tetragonal La1 O6 Sc2 Y1 in P4/mmm, #123
functional: MACE-MPA-0 (machine-learned potential)
cell volume per atom: 13.2 Å3/atom

orthorhombic Nb1 Ni2 Rh2 W1 in Imm2, #44
functional: HSEsol
cell volume per atom: 13.3 Å3/atom

orthorhombic Au1 Cu1 Pt1 Sc1 in Pmmm, #47, biaxially strained by +2.25% in the (001) plane
functional: GGA-PBEsol
cell volume per atom: 15.7 Å3/atom

MgHg3Se3Te in Pmm2
functional: MACE-MPA-0 (machine-learned potential)
cell volume per atom: 25.3 Å3/atom

cubic BaNbO3, biaxially strained by -2% in the (110) plane
functional: PET-OMAD-S (machine-learned potential)
cell volume per atom: 13.3 Å3/atom
observed: unstrained BaNbO3 (Pm-3m): volume = 13.18 Å³/atom (diffraction)

tetragonal ordered In0.8Ga0.2As in I-4, #82
functional: r²SCAN
cell volume per atom: 27.3 Å3/atom

monoclinic As1 Cs1 Cu1 in C2/m, #12, biaxially strained by -0.5% in the (100) plane
functional: PET-OMAD-S (machine-learned potential)
cell volume per atom: 29.6 Å3/atom

fcc argon, under an applied pressure of 6 GPa
functional: r2SCAN+D3(BJ)
cell volume per atom: 24.2 Å3/atom

tetragonal Ni1 Pt2 Zn1 in I4/mmm, #139, treated as non-magnetic
functional: r²SCAN
cell volume per atom: 13.6 Å3/atom

tetragonal Co1 In3 in P4_2/mnm, #136, biaxially strained by -1.6% in the (100) plane
functional: r²SCAN
cell volume per atom: 20.1 Å3/atom
observed: unstrained Co1 In3 (P42/mnm): volume = 20.68 Å³/atom (diffraction)

cubic arsenic monosulfide (AsS) in F-43m, #216
functional: SCAN+rVV10
cell volume per atom: 25.2 Å3/atom
observed: AsS (P21/c): volume = 24.99 Å³/atom (293 K, diffraction)

monoclinic Pd1 Pt1 S6 Sn2 in Cm, #8
functional: rev-vdW-DF2
cell volume per atom: 23.4 Å3/atom

argyrodite Li6PO5Br
functional: r²SCAN
cell volume per atom: 10.8 Å3/atom

orthorhombic CV2, under an applied pressure of 5 GPa
functional: MACE-MPA-0 (machine-learned potential)
cell volume per atom: 10.7 Å3/atom
observed: CV2 (Pbcn) at ambient pressure: volume = 10.99 Å³/atom (diffraction)

trigonal ordered GaP0.5As0.5 in P-3m1, #164
functional: r²SCAN
cell volume per atom: 18.1 Å3/atom

orthorhombic As2 B1 In2 Sb1 in Imm2, #44
functional: PET-MAD-S 1.6 (machine-learned potential)
cell volume per atom: 24.6 Å3/atom

orthorhombic fluorine (F) in Cmce, #64, under an applied pressure of 8 GPa
functional: r2SCAN+D3(BJ)
cell volume per atom: 10.1 Å3/atom

orthorhombic Ag3 Cu1 La1 Si2 in Amm2, #38, biaxially strained by +3% in the (001) plane
functional: GGA-PBEsol
cell volume per atom: 18.1 Å3/atom

monoclinic naphthalene (C10H8) in P2_1/c, #14, under an applied pressure of 0.5 GPa
functional: r2SCAN+rVV10
cell volume per atom: 8.7 Å3/atom
observed: C10H8 (P21/c) at ambient pressure: volume = 9.50 Å³/atom (80 K, diffraction)

β-indium monoselenide, uniaxial strain ε = -1% along [0001]
functional: rVV10
cell volume per atom: 30.7 Å3/atom

tetragonal ordered InAs0.5P0.5 in P4/nmm, #129
functional: r²SCAN
cell volume per atom: 21.9 Å3/atom

YCu3B2 in P6/mmm
functional: vdW-DF2
cell volume per atom: 13.0 Å3/atom

ScGeTaO6 in P42nm
functional: OFR2
cell volume per atom: 11.0 Å3/atom

Y2Ni3MnGe4 in P-4m2
functional: r²SCAN
remark: doubtful
cell volume per atom: 16.3 Å3/atom

cubic ordered Hf0.5Zr0.5Mn2 in F-43m, #216, moments aligned ↑↑↓↓
functional: r²SCAN
remark: doubtful
cell volume per atom: 16.0 Å3/atom

cubic Pd3 Sb1 in Pm-3m, #221
functional: GGA-PBEsol
cell volume per atom: 15.9 Å3/atom

chalcopyrite AgGaSe2 in I-42d
functional: r²SCAN
cell volume per atom: 24.9 Å3/atom
observed: volume = 24.42 Å³/atom (diffraction)

rhombohedral Ge5 Se7 Sn2 in R-3m, #166
functional: r²SCAN
cell volume per atom: 23.5 Å3/atom

tetragonal Cr4 Ta1 W4 in I4/mmm, #139, biaxially strained by -2% in the (001) plane
functional: MACE-MPA-0 (machine-learned potential)
cell volume per atom: 14.1 Å3/atom

Na2InAlS4 in I-4
functional: PET-OMat-S (machine-learned potential)
cell volume per atom: 25.3 Å3/atom

orthorhombic Al1 Bi3 Ga3 N1 in Pmm2, #25
functional: LDA
cell volume per atom: 24.1 Å3/atom

tetragonal strontium titanate (SrTiO3) in I4/m, #87
functional: GGA-PBEsol
cell volume per atom: 13.9 Å3/atom
observed: SrTiO3 (Pm-3m): volume = 11.91 Å³/atom (diffraction)